Computed values

Calculations on ordered InAs₀.₂Sb₀.₈ (Cm) with LDA yield a formation energy of -0.1 eV per atom.
Calculations on ordered CuIn₀.₅Ga₀.₅Se₂ (I4̄) with PET-OMAD-S+D3(BJ) (machine-learned potential) yield a formation energy of -0.4 eV per atom.
With MS0, we obtain for antiperovskite Sr₃SnO a formation energy of -1.6 eV per atom.
Calculations on TaW₂ (Cmme) with PET-OMat-S (machine-learned potential) yield a formation energy of 0.0 eV per atom.
With HSE, we obtain for RuSeF (P3m1) (remark: doubtful: it includes the strain energy of another functional's geometry) a formation energy of -0.8 eV per atom.
With r2SCAN+SOC, we obtain for Nb₂PtAl₃ (Cmmm) a formation energy of -0.6 eV per atom.
Calculations on Cd4Hg2S3Te3 (Cm) with GGA-PBEsol yield a formation energy of -0.3 eV per atom.
With PET-OMat-S (machine-learned potential), we obtain for NaSrP (R3̄m) a formation energy of -0.8 eV per atom.
Calculations on CsRbCdZn2O4 (Cm) with GGA-PBEsol yield a formation energy of -1.3 eV per atom.
With rVV10, we obtain for Al₂AsPSe₈ (C2) a formation energy of -0.3 eV per atom.
With HSE, we obtain for Hg₄C₄PN₇ (P1) (remark: doubtful: it includes the strain energy of another functional's geometry) a formation energy of 0.5 eV per atom.
Calculations on ordered InP₀.₅As₀.₂₅Sb₀.₂₅ (P3m1) with mBEEF yield a formation energy of -0.2 eV per atom.
Calculations on W₄MoAl (P4/mmm) with r²SCAN yield a formation energy of 0.1 eV per atom.
With PET-OMat-S (machine-learned potential), we obtain for KAg₃HfSe₄ (P4̄3m) a formation energy of -0.8 eV per atom.
With GGA-PBEsol, we obtain for GaB₃Sb₂As₂ (Cm) a formation energy of 0.3 eV per atom.
Calculations on Cu₂ZnSiSe₂Te₂ (Fmm2) with SCAN (remark: doubtful: it includes the strain energy of another functional's geometry) yield a formation energy of -0.3 eV per atom.
With r²SCAN, we obtain for La₄Al₂O (I4/mmm) a formation energy of -1.1 eV per atom.
With HSE, we obtain for RhIn₂ (I4/mcm) (remark: doubtful: it includes the strain energy of another functional's geometry) a formation energy of -0.5 eV per atom.
With r²SCAN, we obtain for Ca₂PdPt₃ (R3̄m) a formation energy of -1.0 eV per atom.
With r²SCAN, we obtain for half-Heusler TaPtGa a formation energy of -0.7 eV per atom.
Calculations on ordered Ga₀.₈₇₅Al₀.₁₂₅As₀.₈₇₅P₀.₁₂₅ (R3m) with GGA-PBEsol yield a formation energy of -0.3 eV per atom.
Calculations on ordered Ga₀.₆₂₅Al₀.₃₇₅Sb (Amm2) with r²SCAN yield a formation energy of -0.2 eV per atom.
With LDA, we obtain for TiPd₅Sb (P4/mmm) a formation energy of -0.5 eV per atom.
With PET-MAD-S 1.6 (machine-learned potential), we obtain for CdAgZn (P6̄m2) a formation energy of 0.0 eV per atom.
With RPA@r2SCAN, we obtain for NbNi (P4/mmm) a formation energy of -0.1 eV per atom. When Nb6.5Ni6.5 (alloy, R-3m) is measured, the formation enthalpy is -293.8 kJ/mol (calorimetry).
Calculations on ZnSnAsSb (I2₁2₁2₁) with HSE (remark: doubtful: it includes the strain energy of another functional's geometry) yield a formation energy of -0.2 eV per atom.
Calculations on Zr4SSe7 (P3m1) with HSE06+D3(BJ) (remark: doubtful: it includes the strain energy of another functional's geometry) yield a formation energy of -1.6 eV per atom.
With BEEF-vdW, we obtain for Ba₄PO (P2/m) a formation energy of -1.2 eV per atom.
With r²SCAN, we obtain for ZnGa₆SnN₈ (P4̄2m) a formation energy of -0.5 eV per atom.
With SevenNet-l3i5 (machine-learned potential), we obtain for Mg₆S₃OSe₂ (P1) a formation energy of -1.5 eV per atom.
Calculations on NiAgIn₄ (P4/mmm) with LDA (remark: doubtful: it includes the strain energy of another functional's geometry) yield a formation energy of -0.1 eV per atom.
Calculations on AlH3 (Immm) with SevenNet-l3i5 (machine-learned potential) (remark: doubtful: it includes the strain energy of another functional's geometry) yield a formation energy of 0.0 eV per atom. As measured, AlH3 (hexagonal, R-3c) has a formation enthalpy of -2.75 kcal/mol, or -0.0298 eV/atom (298 K).